Computed values

Task: estimate the optB88-vdW result for C15 NbCr2 [Fd-3m].
Answer: C33 289 GPa, C44 57.9 GPa and C66 57.9 GPa

Q: What does SCAN give for 211 MAX phase AlCTa<sub>2</sub>?
A: The C33 is 342 GPa, the C44 is 160 GPa and the C66 is 113 GPa.

Task: estimate the RPBE result for chalcopyrite zinc tin diarsenide [I-42d, No. 122].
Answer: C33 75.7 GPa, C44 38.0 GPa and C66 37.8 GPa

Q: What does AM05 give for SmAlO3 [Pnma]?
A: The C33 is 380 GPa, the C44 is 139 GPa and the C66 is 145 GPa.

Task: estimate the DFT (PBE) result for hexavanadium tridecaoxide [C2/m, No. 12].
Answer: C33 198 GPa, C44 59.5 GPa and C66 52.8 GPa

Task: estimate the optB88-vdW result for NaAl11O17 [P63/mmc].
Answer: C33 257 GPa, C44 37.5 GPa and C66 98.6 GPa
When it is measured, the C33 is 245 GPa (beta alumina, single crystal, inelastic neutron scattering), the C44 is 45 GPa (beta alumina, single crystal, optical interferometry) and the C66 is 108 GPa (beta alumina, single crystal, optical interferometry).

Task: estimate the revTPSS result for hP12-tungsten diboride.
Answer: C33 730 GPa, C44 248 GPa and C66 234 GPa

Q: What does rVV10 give for L12 FeNi3 [Pm-3m]?
A: The C33 is 274 GPa, the C44 is 128 GPa and the C66 is 128 GPa.
Experimentally, FeNi3 (Pm-3m) has a C44 of 123 GPa (rectangular parallelepiped resonance).

Task: estimate the vdW-DF-cx result for Ca4GdO(BO3)3 [Cm].
Answer: C33 160 GPa, C44 25.0 GPa and C66 49.7 GPa

Q: What does SCAN give for Bi4Ge3O12 [I-43d]?
A: The C33 is 125 GPa, the C44 is 43.8 GPa and the C66 is 43.8 GPa.
In the lab, it shows a C44 of 43.6 GPa (single crystal, 298 K).

Q: What does optB88-vdW give for diaspore (AlO(OH)) [Pnma]?
A: The C33 is 258 GPa, the C44 is 93.8 GPa and the C66 is 124 GPa.

Task: estimate the r2SCAN+D3 result for AlB2-type magnesium diboride [P6/mmm, No. 191].
Answer: C33 287 GPa, C44 80.4 GPa and C66 203 GPa